crystal & space group & case & experimental value & functional & remark & result \\
\hline
In3BSb4 & Pm & - & - & PET-OMat-S (machine-learned potential) & - & shear modulus (Hill average) 22.06 GPa; Young's modulus (Hill average) 56.72 GPa \\
HgTe & F-43m & +1.6% uniaxial strain along [001] & - & MACE-MPA-0+D3(BJ) (machine-learned potential) & - & lowest optical phonon at the zone centre (negative if imaginary) 104.4 cm⁻¹ \\
Sc2AlGaN4 & P3m1 & -1.2% uniaxial strain along [1-100] & - & PBEsol & - & lattice constant a 3.315 Å; lattice constant c 31.24 Å; density 4.035 g/cm³; mean distance to the nearest neighbour 1.958 Å; shortest distance from Ga to its first shell of neighbours 1.949 Å; longest distance from Ga to its first shell of neighbours 2.002 Å \\
NaSn3 & Pm-3m & - & - & PET-MAD-S 1.6 (machine-learned potential) & - & bulk modulus 40 GPa \\
Ni3Cu4 & I4/mmm & - & - & LDA & - & net magnetic moment 0.11 μB/atom \\
SnCd7S2Se6 & P4mm & - & - & rSCAN & doubtful: it includes the strain energy of another functional's geometry & formation energy -0.61 eV/atom \\
VWTa3C5 & Imm2 & (001) in-plane biaxial strain of -1% & - & PBEsol & - & density of states within about 0.2 eV of the Fermi level 0.426 states/eV per atom; energy relative to the unstrained cell 4.466 meV/atom; mean in-plane stress, positive in tension -7.002 GPa \\
ordered Zr0.4Ti0.6N & R-3m & - & - & AM05 & - & density of states within about 0.2 eV of the Fermi level 0.386 states/eV per atom \\
trigonal lithium hexafluorozirconate & - & ε_biax = +1% in the (0001) plane, all other strains zero & - & PBE0@PBE & - & calculated band gap 10.31 eV \\
MoTiSr2O6 & P4/mmm & - & - & HSE06 & - & calculated band gap 0.00 eV \\
VS2 & R-3m & - & - & rev-vdW-DF2 & - & calculated band gap 0.00 eV \\
Al3CdNi12 & P4/mmm & - & - & PET-OMat-S (machine-learned potential) & - & bulk modulus 173 GPa \\
t-hafnium oxide & - & +3% shear, axes [100] and [001] & unstrained HfO2 (P21/c): highest zone-centre phonon = 773 cm⁻¹ (Raman scattering) & PBE & without LO-TO splitting & highest zone-center phonon frequency 661 cm-1 \\
SnRh2Li & Fm-3m & - & - & PBEsol & - & volume 14.3 Å³/atom \\
VTiC2 & P4/mmm & - & - & PBEsol & - & elastic constant C13 124.7 GPa; elastic constant C33 655.3 GPa; elastic constant C44 192.5 GPa; Poisson's ratio (Hill average) 0.210; longitudinal speed of sound in a polycrystal 10.28 km/s; transverse speed of sound in a polycrystal 6.228 km/s \\
AlZn & Cmmm & - & - & PET-OMAD-S (machine-learned potential) & - & formation energy 0.09 eV/atom \\
K2PO3F (potassium monofluorophosphate) & Pnma & uniaxially strained by +1.2% along [100] & - & PBEsol & - & mean electron effective mass 0.53 m_e \\
Li2La2Ti3O10 & I4/mmm & - & band gap = 3.64 eV (powder) & AM05 & - & calculated band gap 2.08 eV \\
EuSiN2 & P3m1 & - & - & r2SCAN+rVV10 & - & mean Fermi velocity 1.179 10⁵ m/s; largest spin moment on one atom 6.482 μB \\
rock-salt lead selenide & Fm-3m & - & bulk modulus = 54.1 GPa & PBE & - & bulk modulus 47 GPa \\
cubic zirconium oxysulfide & - & - & volume = 15.40 Å³/atom (diffraction) & PBEsol & doubtful & volume 15.2 Å³/atom \\
Ru2TaTi & P4/mmm & uniaxially strained by +2% along [001] & - & PBE & - & lowest optical phonon at the zone centre (negative if imaginary) 113.2 cm⁻¹ \\
LaYO3 (lanthanum yttrium oxide) & P3m1 & uniaxially strained by -2.25% along [1-100] & - & MACE-MPA-0 (machine-learned potential) & - & energy relative to the unstrained cell -0.018 meV/atom; uniaxial stress, positive in tension -0.527 GPa \\
Al4NiCoRu2 & R-3m & - & - & PBE & - & formation energy -0.66 eV/atom \\